Simulation summary

formula  symmetry  system  method  remark  result  experiment
Li2Cd2PSb  R3m  neutral Li vacancy (4-fold site), 24-atom cell, from the pure elements  MS1  doubtful: it includes the strain energy of another functional's geometry  E$_{f}$ 1.3 eV  -
ScInTe$_{3}$  Cc  Y$_{\mathrm{Sc}}$, site fraction 1/6  rVV10  -  ΔE$_{sub}$ -0.5 eV  -
RuPt4  I4/m  neutral Pt vacancy, 30-atom cell  r2SCAN  -  mean outward relaxation of the nearest neighbours around the defect -0.060 Å; largest displacement magnitude among host-lattice atoms 0.115 Å  -
VMoNbS6  -  sheet  r2SCAN+rVV10  -  conduction band minimum below the vacuum level 6.0 eV  -
Ti$_{5}$Sb (100) surface  Cmmm  d$_{slab}$ = 12.0 Å  r2SCAN+SOC  doubtful: it includes the strain energy of another functional's geometry  surface formation energy 1.7 J/m^2  -
BeZn$_{3}$Se$_{4}$  P-43m  Te$_{\mathrm{Se}}$, site fraction 1/16  HSE06  -  ΔE$_{sub}$ 0.8 eV  -
Sc2SeS  P63/mmc  -  rev-vdW-DF2  -  near-Fermi-level density of states (DOS, window half-width ≈ 0.4 eV) 0.410 states/eV per atom  -
Y4IrTe3  Cmmm  neutral Y-on-Te antisite (site 1 of 2), 32-atom cell, from the pure elements  r2SCAN  -  E$_{f}$ 5.4 eV  -
FeSi  Pm-3m  (110) surface, 5.8 Å film  PBEsol  -  work function φ 5.0 eV  -
pyrite platinum pernitride  -  Nb$_{\mathrm{Pt}}$, site fraction 1/8  evGW0@r2SCAN  -  theoretical widest DOS gap near the Fermi level E$_{F}$ 0.545 eV; theoretical HOMO-LUMO gap 0.545 eV  -
Nb$_{6}$Mn$_{5}$Ru  Immm  Vac$_{\mathrm{Mn}}$[0] (site 1 of 3), 24-atom supercell  r2SCAN  -  mean outward relaxation of the nearest neighbours around the defect -0.044 Å; largest displacement magnitude among host-lattice atoms 0.046 Å  -
Y$_{2}$Ag$_{2}$Mg$_{2}$Ga  Cm  -  r2SCAN  -  formation energy per atom -0.3 eV/atom  -
Ba$_{2}$LaNbO$_{6}$  C2/m  -  BEEF-vdW  -  theoretical widest DOS gap near the Fermi level E$_{F}$ 3.235 eV; theoretical HOMO-LUMO gap 3.235 eV  -
W$_{2}$TiSiC$_{4}$  P3m1  Ge$_{\mathrm{C}}$ (next to 4 W), site fraction 1/16  HSEsol  doubtful: the average over energy may be far from the value at the Fermi level itself, and can even change the other way  near-Fermi-level density of states (DOS, window half-width ≈ 0.4 eV) 0.340 states/eV per atom  -
Ga$_{2}$Te$_{2}$Se  Cc  -  HSE06  -  density 5.229 g/cc; nearest-neighbor distance averaged over all atoms 2.476 Å; lattice parameter a 7.073 Å; b 12.48 Å; lattice constant c 7.188 Å; β (conventional cell) 108.5 °  -
RhPdAs  -  (10-10)-oriented film, slab thickness of about 11 Å, indexed in the ordered cell, Pd atoms nearest the surface replaced with Cu  PBEsol  -  work function φ 4.7 eV  -
MgAlGaO4  Imma  -  HSE06  -  theoretical VBM–CBM gap 5.8 eV  -
scheelite lutetium orthovanadate  -  Bi$_{\mathrm{Lu}}$, site fraction 1/8  r2SCAN  -  lattice parameter a 4.988 Å; lattice constant c 11.07 Å; average distance from the dopant site to its 8 nearest neighbors 2.411 Å; relative change in volume per atom 1.472 %  -
Li$_{4}$Pt$_{3}$Si  R32  Bi$_{\mathrm{Si}}$, site fraction 1/4  SevenNet-l3i5 (machine-learned potential)  -  ΔE$_{sub}$ 2.7 eV  -
Mo$_{6}$GaSi  Pm-3  -  r2SCAN+SOC  -  near-Fermi-level density of states (DOS, window half-width ≈ 0.4 eV) 0.447 states/eV per atom  -
HfMoO$_{4}$ (110) surface  I4$_{1}$/amd  d$_{slab}$ = 7.0 Å  PET-OMat-S (machine-learned potential)  -  surface formation energy 1.4 J/m^2  -
HfTiMoNi  -  (110)-oriented film, thickness: approx. 9 Å  r2SCAN  -  theoretical VBM–CBM gap 0.0 eV  -
ordered PbSe$_{0.5}$Te$_{0.5}$  P4/mmm  Br$_{\mathrm{Se}}$ (site 1 of 2), site fraction 1/6  PBEsol  doubtful  theoretical widest DOS gap near the Fermi level E$_{F}$ 0.206 eV  undoped PbSe0.5Te0.5 (alloy, Fm-3m): band gap = 0.3 eV (300 K, optical gap)
Ga2AlSb3  Pmm2  Cd substituting for Ga (site 2 of 3), 1 in 8  r2SCAN+D3(BJ)-ATM  -  ΔE$_{sub}$ 0.8 eV  -